DFT results

Compound	Space group	System	Method	Remark	Calculated bandgap [eV]	experimental value
ScInGa2O6	R3	-	LAK	doubtful: the cell isn't fully relaxed	3.5	-
β-antimony(III,V) oxide	-	(001) surface, 3.9 Å film	revPBE	-	0.0	bulk SbO2 (Pna21): band gap 3.26 eV (powder, UV-vis absorption at room temperature)
WMo2AlN4	Cm	(010) surface, 7.7 Å film	PBE	-	0.0	-
ordered W0.5Mo0.5N	P3m1	(11-20) surface, 7.0 Å film	PBE	-	0.0	-
ordered Mg0.5Zn0.5Se	P63mc	-	PBE0@PBE	-	3.2	-
CaBe2As2	P-3m1	(11-20) surface, 3.9 Å film	HSE06@PBE	-	2.8	-
In2AgSn	P4/mmm	(110) surface, 9.4 Å film	PW91	-	0.0	-
Ni3CuAuAg3Sn4	P2/m	-	LDA	-	0.0	-
β-lead monoxide	Pbcm	free-standing 2D crystal, 1 layer	HSE03	-	3.5	bulk PbO (massicot (β), Pbcm): band gap 2.8 eV (approximate value)
B1 cadmium(II) oxide	-	-	revPBE	-	0.0	optical gap 2.1 eV (mostly optical data, may exceed electronic gap)
Li3Ga2AlO6	C2/m	(100) surface, 4.3 Å film	HSE06@PBE	-	3.9	-
ordered In0.5Ga0.5AlO3	R3	-	HSE06@PBE	-	4.9	-
cubic SrTiO3	Pm-3m	-	HSEsol	-	3.3	band gap 3.2 eV (powder, photoelectrochemical photocurrent spectrum)
ordered Sn1.5Ge1.5H	-	free-standing 2D crystal, with F for the outermost H	HSE06	doubtful: the step to a band edge, which was taken from another method's bands, may not hold here	0.0	-
ZnO	-	(10-10) film, about 8 Å thick, with Se for the outermost O	AM05	-	0.0	-
ZrTi2FeNi2	P21/m	-	PBE	-	0.0	-